Calculations on CeCo₃B₂ (space group P6/mmm, no. 191) with r²SCAN+rVV10 yield a spin moment of Ce of 0.52 μB and a spin moment of Co of 0.71 μB.

Calculations on CePt (space group Cmcm, no. 63) with optB86b-vdW yield a spin moment of Ce of 0.54 μB.

Calculations on skutterudite CeOs₄P₁₂ with r²SCAN0 yield a spin moment of Ce of 0.93 μB.

Calculations on CeRu4P12 (space group Im-3) with AM05 yield a spin moment of Ce of 0.00 μB.

With revTPSS, we obtain for CeIr2 (space group Fd-3m) a spin moment of Ce of 0.00 μB.

Calculations on CeNi2Al3 (space group P6/mmm) with r²SCAN+D3 yield a spin moment of Ce of 0.53 μB.

Calculations on CeS (space group Fm3̄m, no. 225) with BEEF-vdW yield a spin moment of Ce of 1.01 μB. Experiment gives CeS (Fm-3m) an ordered moment of 0.57 μB (for Ce).

Calculations on CeRhIn₅ (space group P4/mmm, no. 123) with r²SCAN+D3 yield a spin moment of Ce of 0.95 μB. When it is measured, the ordered moment is 0.75 μB (for Ce).

Calculations on CeNiC₂ (space group Amm2, no. 38) with PBE+D3 yield a spin moment of Ce of 0.30 μB. Experiment gives CeNiC2 (Amm2) an ordered moment of 0.25 μB (orthorhombic CeNiC2 type, for Ce, neutron diffraction).

With AM05, we obtain for Ce3Al (space group P63/mmc) a spin moment of Ce of 0.00 μB.

With optB88-vdW, we obtain for CeB₄ (space group P4/mbm, no. 127) a spin moment of Ce of 0.00 μB.